First-principles data

* Sn2SeBr2 in R-3m: r2SCAN+rVV10 (remark: without LO-TO splitting) highest Γ-point phonon frequency 164 1/cm
* BeHP in P4/nmm: DFT-r2SCAN (remark: without LO-TO splitting) highest Γ-point phonon frequency 2462 1/cm
* MgCN2 in R-3m: DFT-r2SCAN (remark: without LO-TO splitting) highest Γ-point phonon frequency 2140 1/cm
* ζ-O₅V₂: r2SCAN+rVV10 (remark: without LO-TO splitting) highest Γ-point phonon frequency 1129 1/cm [expt.: O5V2 (layered O5V2 (PDF 41-1426), Pmmn): highest zone-centre phonon 996 cm⁻¹ (powder, operando Raman spectroscopy)]
* N₂Na₂Si in Ibam: DFT-r2SCAN (remark: without LO-TO splitting) highest Γ-point phonon frequency 875 1/cm
* As₂BaCdSn in Cmc2₁: r2SCAN+rVV10 (remark: without LO-TO splitting) highest Γ-point phonon frequency 192 1/cm
* BeKO₄P in Pna2₁: r2SCAN+rVV10 (remark: without LO-TO splitting) highest Γ-point phonon frequency 1216 1/cm
* BiSeCl in Pnma: r2SCAN+rVV10 (remark: without LO-TO splitting) highest Γ-point phonon frequency 231 1/cm
* CCuLiN₂ in Cmme: DFT-r2SCAN (remark: without LO-TO splitting) highest Γ-point phonon frequency 2235 1/cm
* ferroelectric NNaO₂: DFT-r2SCAN (remark: without LO-TO splitting) highest Γ-point phonon frequency 1367 1/cm [expt.: highest zone-centre phonon 1327 cm⁻¹ (powder, Raman)]
* HgAlS2 in P-1: r2SCAN+rVV10 (remark: without LO-TO splitting) highest Γ-point phonon frequency 510 1/cm
* beta-HfMo2O8 in C2/c: DFT-r2SCAN (remark: without LO-TO splitting) highest Γ-point phonon frequency 1026 1/cm
* CdKLiS₂ in I4̄m2: DFT-r2SCAN (remark: without LO-TO splitting) highest Γ-point phonon frequency 345 1/cm
* Pb3MgNb2O9 in Cmmm: DFT-r2SCAN (remark: without LO-TO splitting) highest Γ-point phonon frequency 818 1/cm
* CdISbSe₂ in C2/m: DFT-r2SCAN (remark: without LO-TO splitting) highest Γ-point phonon frequency 220 1/cm
* ClITl in I4/mmm: r2SCAN+rVV10 (remark: without LO-TO splitting) highest Γ-point phonon frequency 188 1/cm
* FNa₃Te in P6₃/mmc: DFT-r2SCAN (remark: without LO-TO splitting) highest Γ-point phonon frequency 360 1/cm
* TiO2 in Pnma: DFT-r2SCAN (remark: without LO-TO splitting) highest Γ-point phonon frequency 723 1/cm [expt.: TiO2 (rutile, P42/mnm): highest zone-centre phonon 826 cm⁻¹ (Raman)]
* rhombohedral CaO₄U: DFT-r2SCAN (remark: without LO-TO splitting) highest Γ-point phonon frequency 690 1/cm [expt.: highest zone-centre phonon 695 cm⁻¹ (powder, micro-Raman spectroscopy)]
* LiN₃Na₂O₉ in Cc: DFT-r2SCAN (remark: without LO-TO splitting) highest Γ-point phonon frequency 1451 1/cm
* BaGa₂O₈Si₂ in C2/c: DFT-r2SCAN (remark: without LO-TO splitting) highest Γ-point phonon frequency 1081 1/cm
* CsLi₂O₁₂Re₃ in R3̄c: DFT-r2SCAN (remark: without LO-TO splitting) highest Γ-point phonon frequency 1016 1/cm
* HgRbS₃Y in P2₁/m: r2SCAN+rVV10 (remark: without LO-TO splitting) highest Γ-point phonon frequency 393 1/cm
* BaCd₂I₆ in P2/c: r2SCAN+rVV10 (remark: without LO-TO splitting) highest Γ-point phonon frequency 174 1/cm
* AgNaSe in P4/nmm: DFT-r2SCAN (remark: without LO-TO splitting) highest Γ-point phonon frequency 171 1/cm
* Hg2WO4 in C2/c: r2SCAN+rVV10 (remark: without LO-TO splitting) highest Γ-point phonon frequency 908 1/cm
* Hg₂Se₄Tl₂Zn in C2/c: r2SCAN+rVV10 (remark: without LO-TO splitting) highest Γ-point phonon frequency 239 1/cm
* BiLiSe₂ in R3̄m: DFT-r2SCAN (remark: without LO-TO splitting) highest Γ-point phonon frequency 224 1/cm
* Sc2TiO5 in Cmcm: DFT-r2SCAN (remark: without LO-TO splitting) highest Γ-point phonon frequency 780 1/cm
* pyrochlore AgO₃Sb: DFT-r2SCAN (remark: without LO-TO splitting) highest Γ-point phonon frequency 824 1/cm
* NaO₃Ta in R3m: DFT-r2SCAN (remark: without LO-TO splitting) highest Γ-point phonon frequency 609 1/cm
* LiS₂Sb in R3̄: DFT-r2SCAN (remark: without LO-TO splitting) highest Γ-point phonon frequency 359 1/cm